Q: What does PW91 give for TaCo2Al (space group No. 123)?
A: The DOS near E_F (about ±0.2 eV) is 0.843 states/eV per atom and the average v_F is 2.701 10⁵ m/s.

Q: What does GW (G₀W₀@PBE) give for ordered AlP0.5As0.5 (space group No. 160) (ε_biax = +3% in the (0001) plane)?
A: The calculated band gap E_g is 1.96 eV.

Task: estimate the revTPSS result for ordered ZnS0.8Se0.2 (space group No. 160) (-2% [0001] uniaxial strain).
Answer: calculated minimum vertical band gap 1.938 eV

Q: What does GGA-PBE give for W4Ag (space group No. 69) (ε_biax = +1.2% in the (001) plane)?
A: The cell parameter a is 3.218 Å, the cell parameter along the b axis is 4.527 Å, the length of lattice vector c is 22.89 Å, the mass density is 16.79 g/cm3, the average nearest-neighbor distance is 2.735 Å and the shortest Ag nearest-neighbour distance is 2.777 Å.

Task: estimate the r²SCAN result for MnFeCo2 (space group No. 99).
Answer: net magnetic moment μ 2.26 μB/atom

Task: estimate the GGA-PBE result for MnFePd3Ni3 (space group No. 38) (-0.75% [010] uniaxial strain).
Answer: cell parameter a 3.753 Å, cell parameter along the b axis 7.506 Å, length of lattice vector c 7.451 Å, mass density 9.591 g/cm3, average nearest-neighbor distance 2.584 Å and shortest Mn nearest-neighbour distance 2.583 Å

Task: estimate the r2SCAN+rVV10 result for PtPdSe3S (space group P21) (remark: doubtful: it includes the strain energy of another functional's geometry).
Answer: formation enthalpy -0.33 eV atom⁻¹

Task: estimate the LDA result for NaLuS2 (space group No. 166).
Answer: mean atomic volume 20.3 Å^3/atom
Experiment gives it a volume of 21.49 Å³/atom (293 K, diffraction).

Task: estimate the rSCAN result for CoFe (space group Cmmm) (+1.5% uniaxial strain along [001]).
Answer: net magnetic moment μ 2.30 μB/atom
In the lab, unstrained CoFe (CuZn type, Pm-3m) shows a saturation moment per atom of 2.35 μB (0 K, ordered state).

Q: What does LAK give for VPO5 (space group No. 15)?
A: The calculated band gap E_g is 1.51 eV.

Task: estimate the GGA-PBE result for SnSi2Ge3 (space group Cc) (+1.5% biaxial strain in the (001) plane) (remark: doubtful: the gap is so narrow that the bands may be crossed or inverted).
Answer: calculated minimum vertical band gap 0.058 eV

Q: What does PBE+D3(BJ) give for LaSbN2Br2 (space group No. 25)?
A: The formation enthalpy is -0.65 eV atom⁻¹.